DFT (PBEsol) run on thortveitite-type In2Ge2O7, +3.6% shear strain between [100] and [010] finished: theoretical lowest direct band-gap energy E_dir = 1.975 eV; vs measured: unstrained In2Ge2O7 (C2/m): band gap = 4.43 eV
HSE06@PBE run on sodium tin oxide Na2Sn2O3 [#166] finished: theoretical lowest direct band-gap energy E_dir = 2.170 eV
GW (G0W0 from PBE) run on vacancy-ordered double perovskite Cs2SnCl6 [Fm-3m] finished: theoretical lowest direct band-gap energy E_dir = 5.256 eV; vs measured: optical gap = 4.4 eV (cubic vacancy-ordered perovskite, powder, optical absorption)
B3LYP run on Sr2AlNbO6 [P4/mmm], -3% biaxial strain in the (100) plane, other dimensions held finished: theoretical lowest direct band-gap energy E_dir = 2.579 eV
r2SCAN+rVV10 run on orthorhombic SiSe2, -0.5% biaxial strain in the (100) plane finished: theoretical lowest direct band-gap energy E_dir = 2.236 eV
hybrid DFT (HSE06) run on magnesium tin nitride MgSnN2 [#160] finished: theoretical lowest direct band-gap energy E_dir = 0.607 eV; vs measured: MgSnN2 (alloy, Fm-3m): band gap = 2.3 eV
HSE06@PBE run on Pb2WTeO8 [#82] finished: theoretical lowest direct band-gap energy E_dir = 3.854 eV
GW (G0W0 from PBE) run on zinc-blende ZnS [F-43m], +2.4% uniaxial strain along [111], other dimensions held finished: theoretical lowest direct band-gap energy E_dir = 3.164 eV; vs measured: unstrained ZnS (zincblende, F-43m): band gap = 3.85 eV (19 K, measured value quoted from literature)